DFT results

1. B2 CoAl (Pm-3m): AM05 enthalpy of formation -0.62 eV atom⁻¹ [measured: formation enthalpy -26.4 kcal/mol, or -0.572 eV/atom (CsCl type)]
2. hcp Ho: MS2 elastic stiffness coefficient c33 92.3 GPa, elastic stiffness coefficient c44 28.8 GPa, elastic stiffness coefficient c66 28.9 GPa [measured: C33 80.15 GPa (α, hcp, single crystal, 300 K, adiabatic), C44 26.1 GPa (hcp, 300 K)]
3. Tl4Ta2S11 (P-1): vdW-DF2 enthalpy of formation -0.69 eV atom⁻¹
4. GdAlO3 perovskite: rev-vdW-DF2 a 5.333 Å, b-axis lattice constant 7.468 Å, c-axis length 5.260 Å [measured: a = 5.305, b = 7.449, c = 5.254 Å (295 K, diffraction, on the paper's own axes)]
5. orthorhombic Cs2CdGe3S8 (P2_12_12_1): HSE06 theoretical VBM–CBM gap 3.59 eV [measured: band gap 3.38 eV (orthorhombic)]
6. γ-CuBr (F-43m): r2SCAN ε_s 7.3 [measured: static permittivity 7.9 (295 K)]
7. Nb4AlC3 MAX phase: LDA a 3.106 Å, c-axis length 23.965 Å [measured: a = 3.13, c = 24.121 Å (powder, X-ray diffraction)]
8. rhombohedral K2Mg(CO3)2 (R-3m): r2SCAN0 bulk modulus 66 GPa [measured: bulk modulus 57 GPa (single crystal, synchrotron single-crystal XRD in a diamond-anvil cell)]
9. beta-CdTeO3 (Pnma): LAK a 7.654 Å, b-axis lattice constant 14.763 Å, c-axis length 11.204 Å [measured: a = 7.458, b = 14.522, c = 11.046 Å (293 K, diffraction, on the paper's own axes)]
10. m-LaNbO4: HSEsol theoretical direct band gap 5.40 eV [measured: band gap 4.35 eV (monoclinic fergusonite, powder, UV-vis diffuse reflectance)]
11. hexagonal ZrIrSn (P-62c): revPBE enthalpy of formation -0.72 eV atom⁻¹
12. C15 HfV2 (Fd-3m): rVV10 a 7.344 Å [measured: a = 7.4 Å (C15 Laves, 298 K)]